Simulation summary

| Compound | Symmetry | observed | Method | Remark | Calculated energy gap [eV] |
|---|---|---|---|---|---|
| Nb3TeI7 | P3m1 | - | DFT-HSE06 | - | 1.17 |
| HfRhSr2O6 | P2_1/c | - | DFT-HSE06 | - | 1.31 |
| ordered BaHf0.5Ti0.5O3 | P4/mmm | BaHf0.5Ti0.5O3 (alloy, amorphous): optical gap 4.6 eV (film, direct allowed transition fit, spectroscopic ellipsometry) | DFT-HSE06 | - | 3.86 |
| DyCsS2 | P6_3/mmc | - | r2SCAN+rVV10 | 4f levels left out | 2.51 |
| ordered In0.5Al0.5Sb | P-4m2 | - | DFT-HSE06 | - | 1.17 |
| HfGeS3 | Pnma | - | r2SCAN+rVV10 | - | 1.27 |
| zircon-type ThGeO4 | - | - | DD-r2SCANH with spin-orbit coupling | - | 6.98 |
| K2TlGdI6 | C2 | - | DFT-HSE06 | - | 3.93 |
| orthorhombic In2Ba2O5 | - | optical gap 2.94 eV (at an unstated temperature, by diffuse reflectance spectroscopy, on a polycrystal) | r2SCANh | - | 2.13 |
| huntite-type YGa3B4O12 | - | - | DFT-HSE06 | - | 6.82 |
| chalcopyrite AgInS2 | I-42d | band gap 1.86 eV (300 K, polarized electroreflectance) | r2SCANh | - | 1.47 |
| ordered BeTe0.5Se0.5 | I-42d | - | DFT-r2SCAN | - | 2.62 |
| Ti3Sr2O8 | C2/m | - | DD-r2SCANH with spin-orbit coupling | - | 5.36 |
| Sr3Al2As4 | C2/c | - | DFT-HSE06 | - | 1.80 |
| Al2SrS4 | Cccm | - | DFT-r2SCAN | - | 4.36 |
| KGe2N3 | Cmc2_1 | - | DD-RSH-CAM with spin-orbit coupling | - | 3.91 |
| Ti12K2O25 | P1 | - | GW (G0W0@r2SCAN) | - | 4.78 |
| SnTi2O6 | P-31m | - | r2SCAN+rVV10 | - | 2.41 |
| Ag5InSn | P21/m | - | DFT-r2SCAN | - | 0.00 |
| Ge3Te4 | Pna2_1 | - | HSEsol | - | 0.20 |
| SnAlAgSe4 | I-4 | SnAlAgSe4 (tetragonal): band gap 1.85 eV | r2SCAN+rVV10 | - | 1.55 |
| Zr3Pb4TeO13 | R3m | - | DFT-HSE06 | - | 2.60 |
| V4CN | C2/m | - | DFT-r2SCAN | - | 0.00 |
| OsSc6Sb2 | P-62m | - | DFT-r2SCAN | - | 0.00 |